Computed values

Compound & Space group & Case & Functional & Result & expt. \\
\hline
MnP-type nickel monosilicide & Pnma & - & r2SCAN, harmonic & r2SCAN wavenumber of the lowest Γ-point optical phonon (negative when imaginary) 159 cm⁻¹; r2SCAN frequency of the highest-lying Γ phonon before the LO-TO correction 413 cm⁻¹; lowest r2SCAN phonon frequency at zone-boundary points q = G/2 (negative if imaginary) 112 cm⁻¹; frequency of the most unstable phonon mode from r2SCAN (negative, or 0 if all modes are stable) 0 cm⁻¹; phonon cutoff frequency from r2SCAN 413 cm⁻¹; average phonon frequency (r2SCAN) 264 cm⁻¹ & NiSi (Pnma): highest zone-centre phonon 398 cm⁻¹ (film, Raman scattering at room temperature) \\
AuZn & P31m & - & r2SCAN & volumetric mass density 13.92 g/cm³; energy relative to competing phases 7 meV per atom; cohesive energy of the solid 2.67 eV/atom; DOS at EF 0.17 per eV per atom & - \\
SnNbSe4 & P2/m & - & optB86b-vdW & volumetric mass density 6.12 g/cm³; DOS at EF 0.14 per eV per atom & - \\
VTiSi4 & Amm2 & - & r2SCAN & total magnetic moment per atom 0.00 μ_B/atom & - \\
PrH3 & Imm2 & - & r2SCAN & volumetric mass density 5.68 g/cm³; energy relative to competing phases 32 meV per atom & PrH3 (Fm-3m): density 5.813 g/cm³ (X-ray) \\
Ba3SrTi2Re2O12 & Pn-3m & (221) surface & r2SCAN & surface energy γ 1.53 J/m2 & - \\
Cu2Se3 & Pnnm & - & r2SCAN+rVV10 & total magnetic moment per atom 0.00 μ_B/atom & - \\
Ti3Fe9O16 & P1 & transition: Curie & HSE06 fit to orders, Monte Carlo & HSE06 Curie temperature by total-energy mapping 230 K & - \\
V3SrNSe4 & Pm & - & r2SCAN & mean atomic volume 20.9 Å3/atom & - \\
Ba3Li4KH11 & P212121 & - & HSE06 & theoretical band-gap energy 2.35 eV & - \\
RuFe3Y2 & R-3m & - & PBEsol & G-modulus 49 GPa; elastic modulus (E) 130 GPa & - \\
NiSr3O5 & P21/m & - & r2SCAN+U & total magnetic moment per atom 0.00 μ_B/atom & - \\